rhombohedral Ge2SiC (R3m) by DFT-r2SCAN -> unit cell dimension a 3.580 Å, unit-cell parameter c 17.92 Å, mass density 4.642 g/cc, average nearest-neighbor distance 2.109 Å, average Ge nearest-neighbor distance 2.077 Å
hexagonal potassium silver fluoride KAgF2 (P6_3/mmc), (11-20)-plane biaxial strain: +3% by DFT-r2SCAN -> unit cell dimension a 3.567 Å, unit-cell parameter c 12.59 Å, mass density 4.592 g/cc, average nearest-neighbor distance 2.542 Å, shortest bond length from F to its first coordination sphere 2.522 Å, maximum distance from F to its first-shell neighbors 3.013 Å
monoclinic ordered ZrS0.5SeTe0.5 (Cm), -1% [010] uniaxial strain by r2SCAN+D3(BJ) -> unit cell dimension a 14.38 Å, cell length b 3.763 Å, unit-cell parameter c 6.595 Å, mass density 5.224 g/cc, average nearest-neighbor distance 2.656 Å, shortest bond length from Zr to its first coordination sphere 2.556 Å
trigonal selenium by HSE06+D3 -> unit cell dimension a 4.568 Å, unit-cell parameter c 4.898 Å, mass density 4.444 g/cc, average nearest-neighbor distance 2.349 Å, shortest bond length from Se to its first coordination sphere 2.349 Å, maximum distance from Se to its first-shell neighbors 2.349 Å; vs measured: a = 4.364 Å (300 K), density = 4.81 g/cm³ (hexagonal chains, 298 K)
trigonal La2O2Se (lanthanum oxyselenide) (P-3m1), pressurized to 0.5 GPa by DFT-r2SCAN -> unit cell dimension a 4.082 Å, unit-cell parameter c 7.155 Å, mass density 6.253 g/cc, average nearest-neighbor distance 2.548 Å, shortest bond length from O to its first coordination sphere 2.402 Å, maximum distance from O to its first-shell neighbors 2.439 Å; vs measured: La2O2Se (P-3m1) at ambient pressure: a = 4.07, c = 7.124 Å (diffraction)
2H-NbS2 (P63/mmc), -2.4% biaxial strain in the (0001) plane by r2SCAN+D3(BJ) -> unit cell dimension a 3.253 Å, unit-cell parameter c 12.04 Å, mass density 4.726 g/cc, average nearest-neighbor distance 2.453 Å, shortest bond length from Nb to its first coordination sphere 2.453 Å, maximum distance from Nb to its first-shell neighbors 2.453 Å; vs measured: unstrained NbS2 (2H, P63/mmc): a = 3.31 Å; unstrained NbS2 (hexagonal, P63/mmc): density = 4.41 g/cm³
CdHg4SeTe4 (R3m), +1.5% biaxial strain in the (11-20) plane by DFT-r2SCAN -> unit cell dimension a 4.633 Å, unit-cell parameter c 56.92 Å, mass density 7.185 g/cc, average nearest-neighbor distance 2.802 Å, shortest bond length from Hg to its first coordination sphere 2.762 Å, maximum distance from Hg to its first-shell neighbors 2.870 Å
rhombohedral intermetallic V4Mo (R-3m), pressurized to 12 GPa by DFT-r2SCAN -> unit cell dimension a 4.178 Å, unit-cell parameter c 12.88 Å, mass density 7.664 g/cc, average nearest-neighbor distance 2.540 Å, shortest bond length from V to its first coordination sphere 2.528 Å, maximum distance from V to its first-shell neighbors 2.990 Å
orthorhombic intermetallic Cr2Mn (Cmcm), (010)-plane biaxial strain: +0.8% by DFT-r2SCAN -> unit cell dimension a 2.830 Å, cell length b 11.80 Å, unit-cell parameter c 4.008 Å, mass density 7.891 g/cc, average nearest-neighbor distance 2.394 Å, shortest bond length from Mn to its first coordination sphere 2.417 Å
trigonal PbSnGe2Te6 (P312), (0001)-plane biaxial strain: +0.5% by r2SCAN+rVV10 -> unit cell dimension a 7.267 Å, unit-cell parameter c 7.357 Å, mass density 6.104 g/cc, average nearest-neighbor distance 2.662 Å, shortest bond length from Te to its first coordination sphere 2.586 Å, maximum distance from Te to its first-shell neighbors 2.586 Å
KLu2NbO6 (R3) by DFT-r2SCAN -> unit cell dimension a 5.655 Å, unit-cell parameter c 15.21 Å, mass density 6.833 g/cc, average nearest-neighbor distance 2.094 Å
anti-ThCr2Si2-type BiGd2O2, +0.5% [001] uniaxial strain by DFT-PBEsol -> unit cell dimension a 3.867 Å, unit-cell parameter c 13.56 Å, mass density 9.100 g/cc, average nearest-neighbor distance 2.503 Å, shortest bond length from Gd to its first coordination sphere 2.243 Å, maximum distance from Gd to its first-shell neighbors 2.243 Å; vs measured: unstrained BiGd2O2 (I4/mmm): a = 3.918 Å (powder)
TlInZnSiTe4 (I222), +1% uniaxial strain along [100] by DFT-HSE06 -> unit cell dimension a 6.864 Å, cell length b 8.485 Å, unit-cell parameter c 8.539 Å, mass density 6.165 g/cc, average nearest-neighbor distance 2.778 Å, shortest bond length from Zn to its first coordination sphere 2.700 Å
tetragonal ordered AlP0.8As0.2 (I-4m2) by DFT-r2SCAN -> unit cell dimension a 3.900 Å, unit-cell parameter c 27.54 Å, mass density 2.647 g/cc, average nearest-neighbor distance 2.381 Å, shortest bond length from Al to its first coordination sphere 2.375 Å, maximum distance from Al to its first-shell neighbors 2.432 Å
Si6GeC5 (P31m) by DFT-HSE06 -> unit cell dimension a 5.547 Å, unit-cell parameter c 5.267 Å, mass density 3.563 g/cc, average nearest-neighbor distance 1.934 Å, shortest bond length from Si to its first coordination sphere 1.872 Å, maximum distance from Si to its first-shell neighbors 1.967 Å
Ga4In2PSb5 (P3m1) by DFT-r2SCAN -> unit cell dimension a 4.362 Å, unit-cell parameter c 21.45 Å, mass density 5.396 g/cc, average nearest-neighbor distance 2.628 Å, shortest bond length from Sb to its first coordination sphere 2.645 Å, maximum distance from Sb to its first-shell neighbors 2.813 Å